## tetragonal Ac1 Cl4 K1 (P4/mmm), neutral H interstitial (H_{i}), 24-atom cell
r2SCAN meta-GGA results
largest shift of a host atom: 0.015 Å

## rhombohedral dizirconium carbide (Zr2C) (R-3m), (11-20) face, 8.3 Å film
DFT-LDA results
work function: 3.28 eV

## monoclinic Pt6 Zn5 Zr1 (C2/m), neutral Zr on the Pt site (Zr_{Pt}) (next to 4 Pt, 7 Zn and 1 Zr), 36-atom cell, from the pure elements
BEEF-vdW results
remark: doubtful: it includes the strain energy of another functional's geometry
formation energy: 1.28 eV

## orthorhombic Cd4 S7 Zn3 (Imm2), As dopant on a S site (As_{S}) (site 4 of 7), 1 in 14
GAM results
remark: doubtful: it includes the strain energy of another functional's geometry
substitution energy: 2.45 eV

## rhombohedral cesium hexafluoroaurate (CsAuF6) (R-3)
PET-MAD-S 1.6+D3(BJ) (machine-learned potential) results
volume: 17.3 Å³ per atom

## Ga2SeS, sheet
vdW-DF2 results
electron affinity: 4.26 eV

## orthorhombic sulphur (S) (C2221)
rev-vdW-DF2 results
volume: 24.1 Å³ per atom
measured: S (Fddd): volume = 25.76 Å³/atom (298 K, diffraction)

## tetragonal silver cadmium iodide (Ag2CdI4) (I-42m), (101) face, 17.0 Å film
DFT (PBEsol) results
calculated band gap: 1.98 eV

## orthorhombic Al2 Au2 Sr1 Y1 (Pmn21)
r2SCAN+rVV10 results
density of states within about 0.4 eV of the Fermi level: 0.521 states/eV per atom

## tetragonal Co4 Rh1(110) surface (I4/mmm), 7.2 Å film
r2SCAN meta-GGA results
net magnetic moment: 1.74 μB per atom

## Sc4PtAu2Zn (R-3m), Ni substituting for Pt, 1 in 4
HSE06 hybrid DFT results
density of states within about 0.4 eV of the Fermi level: 0.495 states/eV per atom

## rhombohedral Ag3 Al3 Cu2 (R3m)
HSE06 hybrid DFT results
remark: doubtful: it includes the strain energy of another functional's geometry
formation energy: 0.02 eV per atom

## rhombohedral As1 Ga5 N1 P3 (R3m)
DFT (PBEsol) results
lowest optical phonon at the zone centre (negative if imaginary): 49.80 cm⁻¹

## MgI2 (P3m1), sheet, 1 layer
r2SCAN+D3(BJ)+SOC results
electron affinity: 2.44 eV

## hexagonal Cu2 La1 Ni3 (P6/mmm), neutral Cu-site vacancy (V_{Cu}), 36-atom cell, from the pure elements
PET-MAD-S 1.6 (machine-learned potential) results
formation energy: 0.81 eV

## monoclinic Ca4 Mg1 (Cc), neutral N interstitial (N_{i}), 30-atom cell
HISS results
density of states within about 0.4 eV of the Fermi level: 0.731 states/eV per atom

## tetragonal Hf4 P5 (I4/m)
TPSS results
reflectance at 589 nm: 41.33 %
refractive index at 589 nm: 3.418
extinction coefficient at 589 nm: 1.946
refractive index at 193 nm: 1.709
extinction coefficient at 193 nm: 2.329

## Cr1 Mo1, (110) slab, about 10 Å thick, with W for the outermost Cr
HSE06 hybrid DFT results
density of states within about 0.2 eV of the Fermi level: 0.573 states/eV per atom

## Tl2ReBr6 (C2/m), Se substituting for Br (site 1 of 2), 1 in 24
HSE06 hybrid DFT results
remark: not the ground state; doubtful: it includes the strain energy of another functional's geometry
substitution energy: 1.52 eV

## trigonal C1 Cr1 Mo1(11-20) surface (P3m1), 4.4 Å film
r2SCAN meta-GGA results
surface energy: 3.15 J/m²

## monoclinic Al2 In5 Sb7 (Cm), Ga dopant on an In site (Ga_{In}) (site 1 of 5), 1 in 15
r2SCAN meta-GGA results
lattice constant a: 7.866 Å
lattice constant b: 4.542 Å
lattice constant c: 26.11 Å
mean distance from the doped site to its 4 nearest neighbours: 2.669 Å
change in volume per atom: -0.911 %

## L21 TiCo2Al, Hg dopant on an Al site (Hg_{Al}), 1 in 8
r2SCAN meta-GGA results
density of states within about 0.4 eV of the Fermi level: 0.431 states/eV per atom
spin polarisation near the Fermi level: 55.04 %
net spin moment of the cell: 7.061 μB
largest spin moment on one atom: 0.829 μB

## hexagonal Al1 Mo1 N1 Ti1 (P63mc), vanadium dopant on a Mo site, 1 in 8
r2SCAN meta-GGA results
density of states within about 0.4 eV of the Fermi level: 0.548 states/eV per atom

## Cu4CoSi2S7 (C2)
HSE06 hybrid DFT results
remark: not the ground state
volume: 18.0 Å³ per atom